Computed values

TlOsCl₆ in #166, Cl_Os⁰, supercell of 32 atoms; PBEsol; net spin moment of the cell: 3 μB; largest spin moment on one atom: 1.540 μB
HfZrN2 in P-6m2; optB88-vdW (remark: doubtful); mean Fermi velocity: 4.631 10⁵ m/s
Cu3AgHg2Sn2S4Se4 in P1; LC-ωPBE (remark: doubtful: it includes the strain energy of another functional's geometry); energy of mixing from Cu2HgSnS2Se2 and Ag2HgSnS2Se2 in the P1 structure: 11.49 meV/atom
PdTi(110) surface in #123, thickness t = 15.8 Å; PBEsol; work function: 4.21 eV
ZnRuLaSr₂BaO₈ in #38; SevenNet-0 (machine-learned potential); formation energy: -2.31 eV per atom
BiSb₂GaTe₆ in #8, 2D form, thickness 1 layer; HSE06+D3; ionization energy: 5.15 eV
V11Fe in C2/m, neutral V vacancy (site 2 of 5), 24-atom cell; TASK; density of states within about 0.4 eV of the Fermi level: 1.203 states/eV per atom
YTlSeTe in P-6m2, neutral Se vacancy, 32-atom cell, from the pure elements; r²SCAN+SOC (remark: doubtful: it includes the strain energy of another functional's geometry); formation energy: 4.31 eV
Au₃Pd₂La₂ in #12; PBEsol; density of states within about 0.4 eV of the Fermi level: 0.483 states/eV per atom
In₅FeY in #123, Y_Fe⁰, 28-atom supercell, referenced to the pure elements; r2SCAN; formation energy: 0.49 eV
Li₃As in #71; MACE-MPA-0 (machine-learned potential); volume: 14.6 Å³ per atom; vs expt.: Li3As (P63/mmc): volume = 16.27 Å³/atom (diffraction)
LiCN₄H₂O in #2; HSE06+D3; computed smallest direct gap: 5.849 eV
WNbSi₃C₅ in #156, V_Si⁰ (site 3 of 3), 40-atom supercell, referenced to the pure elements; r2SCAN; formation energy: 5.88 eV
In2PbF4 in I4/mmm, sheet, 1 layer; HISS+SOC; ionization energy: 5.90 eV
RhFe₇Mn₄Si₄ in #215; PBEsol+DMFT; largest lasting moment of a d shell in the paramagnet: 2.845 μB; largest instantaneous moment of a d shell: 3.150 μB
tetragonal ZrO₂, Mo_Zr, site fraction 1/8; HSE06; computed widest gap near the Fermi level: 3.475 eV; computed gap between filled and empty levels: 3.475 eV; net spin moment of the cell: 2 μB; largest spin moment on one atom: 1.704 μB; vs expt.: undoped ZrO2 (tetragonal, P42/nmc): band gap = 5.8 eV